DFT results

delta3-molybdenum mononitride by rev-vdW-DF2 → single-crystal elastic constant C33 750 GPa, single-crystal elastic constant C44 266 GPa, single-crystal elastic constant C66 178 GPa
B1 potassium bromide by SCAN → volume per atom 35 Å³/atom [measured: volume 35.69 Å³/atom (diffraction)]
tetragonal barium dioxide by DFT (PBE) (remark: of the electrons alone, at long wavelengths) → refractive index n 1.88, birefringence Δn 0.0495 [measured: refractive index 1.85 (at 589 nm, greatest principal value)]
cubic BaTiO3 [Pm-3m] by r2SCAN0 → calculated smallest direct gap 4.36 eV [measured: band gap 3.41 eV (thermal gap from high-temperature equilibrium conductivity (above 600 C), conductivity minimum vs PO2)]
La2Zr2O7 [Fd-3m] by SCAN → single-crystal elastic constant C33 283 GPa, single-crystal elastic constant C44 90.9 GPa, single-crystal elastic constant C66 90.9 GPa
C15b ZrNi5 by r2SCAN+rVV10 → a-axis lattice constant 6.625 angstrom [measured: a = 6.71 Å (powder X-ray diffraction)]
trinickel tellurate [R3] by hybrid DFT (HSE06) → heat of formation -1.3 eV/atom [measured: formation enthalpy -1265 kJ/mol, or -1.311 eV/atom (powder, 298 K, transpiration vapour pressure)]
L12 PtCu3 by r2SCAN0 → a-axis lattice constant 3.686 angstrom [measured: a = 3.717 Å (cubic)]
rock-salt HfN [Fm-3m] by DFT (r2SCAN) → single-crystal elastic constant C33 610 GPa, single-crystal elastic constant C44 125 GPa, single-crystal elastic constant C66 125 GPa [measured: C44 150 GPa (rock salt)]
zinc antimonate [P4_2/mnm] by SCAN → heat of formation -1.5 eV/atom
triiron aluminide [Fm-3m] by r2SCAN+D4 → magnetization M 1.8 μB per atom [measured: saturation moment per atom 1.3 μB]
dineodymium tritelluride [Pnma] by r2SCAN+rVV10 → volume per atom 32 Å³/atom [measured: volume 31.72 Å³/atom (153 K, diffraction)]